When NiSiAs(110) surface (F-43m, cubic) (film 9.9 angstroms in thickness) is calculated with LDA, the work function is 5.0 eV.
Experiment gives FeSe (P4/nmm) a work function of 5.05 eV (on the (001) face, by laser photoemission, on a cleaved crystal). When a free-standing 2D crystal of FeSe (P4/nmm, tetragonal) (3-layer) is calculated with rev-vdW-DF2 (remark: doubtful), the work function is 4.6 eV.